| Formula | Space group | System | Functional | Remark | Result | measured |
|---|---|---|---|---|---|---|
| orthorhombic bismuth niobate | - | +1.5% shear deformation between [100] and [010] | WC | - | conduction-band effective mass 0.92 mₑ | - |
| rhombohedral AlGaPSb | R3m, #160 | (0001)-plane biaxial strain: -2.25% | GGA-PBEsol | - | energy relative to the unstrained structure 10.55 meV/atom; mean in-plane stress (negative in compression) -3.189 GPa | - |
| monoclinic Bi2CoPdSr | P2_1/m, #11 | - | GGA-PBE | - | magnetization M 0.30 μB per atom | - |
| trigonal PbSi3C2Ge2 | P3m1, #156 | at a pressure of 6 GPa | rev-vdW-DF2 | - | lattice parameter a 3.134 Å; cell parameter along the c axis 14.64 Å; crystallographic density Dx 6.145 g/cm³; average distance from each atom to its closest neighbor 2.137 Å | - |
| tetragonal Zr3GeO8 | I-42m, #121 | ε_[110] = +2%, uniaxial | GGA-PBE | - | average volume per atom 11.3 Å³/atom | unstrained Zr3GeO8 (I-42m): volume = 10.91 Å³/atom (diffraction) |
| hexagonal ordered W0.75Mo0.25Se2 | P-6m2, #187 | - | GFN1-xTB (tight binding) | - | average volume per atom 19.0 Å³/atom | - |
| orthorhombic InAlSc3YN6 | Pmm2, #25 | ε_[100] = -1.6%, uniaxial | GGA-PBEsol | - | conduction-band effective mass 0.35 mₑ | - |
| TaGaF5 | Immm | - | LDA | doubtful: it relaxed to a cell whose proportions differ from the given one's by over 8% | ΔHf -2.43 eV atom⁻¹ | - |